First-principles data

compound & symmetry & system & measured & functional & remark & result \\
\hline
chalcopyrite zinc silicon phosphide & I-42d, tetragonal & at 5 gigapascals & ZnSiP2 (chalcopyrite, I-42d): band gap = 2.1 eV (earlier experiments on single crystals) & mBJ & - & calculated VBM–CBM gap 1.93 eV \\
MgScNi & Cmcm, orthorhombic & - & - & r²SCAN & - & V/N 17.4 Å3/atom \\
TiSe3 (titanium triselenide) & P21/m, monoclinic & - & - & GFN1-xTB (tight binding) & doubtful & V/N 18.7 Å3/atom \\
ScSbSe & P4/nmm, tetragonal & +3% axial strain in the [001] direction & - & HISS+SOC & - & DOS within ~0.2 eV of E_F 0.339 states/eV per atom; E_strained − E_unstrained 7.101 meV per atom; uniaxial tensile stress (negative in compression) 2.973 GPa \\
MgZn5TeSSe4 & Cm & - & - & PBEsol & - & orientationally averaged effective hole mass (harmonic average) 0.404 mₑ; arithmetic mean of the Voigt and Reuss shear moduli 24.14 GPa; E_VRH 63.80 GPa; maximum phonon frequency at Γ (simulation cell) 356.5 cm⁻¹; alloy formation enthalpy from the Cm parent compounds MgZn5S2Se4 and MgZn5Te2Se4 19.59 meV per atom; ν_H 0.321 \\
NaGeP & P3m1 & - & - & WC & - & orientationally averaged effective hole mass (harmonic average) 0.443 mₑ \\
CaZn3O4 & R-3m, rhombohedral & - & - & MACE-MPA-0+D3(BJ) (machine-learned potential) & - & elastic constant C44 55.02 GPa; ν_H 0.346; polycrystalline longitudinal sound velocity 6.356 km s⁻¹; shear sound speed (polycrystalline) 3.084 km s⁻¹; elastic Debye temperature θ_D 466.4 K \\
MgPdCuGa & F-43m, cubic & - & - & LDA & - & minimum optical phonon frequency ω_min at the Γ point (imaginary modes negative) 115.0 cm⁻¹ \\
Zn3SSe2 & P3m1 & - & - & r2SCAN+D3(BJ)-ATM & - & calculated direct band gap 2.022 eV \\
Ga4Al3Sb7 & R3m, rhombohedral & - & - & PET-OMAD-S (machine-learned potential) & - & arithmetic mean of the Voigt and Reuss shear moduli 27.50 GPa; E_VRH 69.22 GPa; elastic constant C11 89.77 GPa; elastic constant C12 29.17 GPa; elastic constant C13 23.75 GPa; elastic constant C33 96.87 GPa \\
PbSi3CGe3 & R3m & - & - & HSE06 & - & DOS within ~0.2 eV of E_F 0.026 states/eV per atom \\
CaCuPtSi2 & I-4m2, tetragonal & (001) in-plane biaxial strain of +2.4% & - & r²SCAN & - & DOS within ~0.2 eV of E_F 0.405 states/eV per atom; E_strained − E_unstrained 9.345 meV per atom; mean in-plane stress (negative in compression) 3.722 GPa \\
Ni5Sn & Cmmm, orthorhombic & - & - & rev-vdW-DF2 & - & DOS within ~0.4 eV of E_F 1.449 states/eV per atom \\
ordered Hg0.25Mg0.75S0.75Se0.25 & R3m, rhombohedral & - & - & HSE06 & - & minimum optical phonon frequency ω_min at the Γ point (imaginary modes negative) 31.03 cm⁻¹ \\
Ta3Ru & P4/mmm & - & - & PET-OMat-S (machine-learned potential) & - & ΔH_f -0.27 eV atom⁻¹ \\
ordered In0.5Ga0.25Al0.25Sb0.5As0.5 & P1, triclinic & - & - & HSE06 & - & maximum phonon frequency at Γ (simulation cell) 341.0 cm⁻¹; alloy formation enthalpy from the I-4 parent compounds In2GaAlAs4 and In2GaAlSb4 14.50 meV per atom \\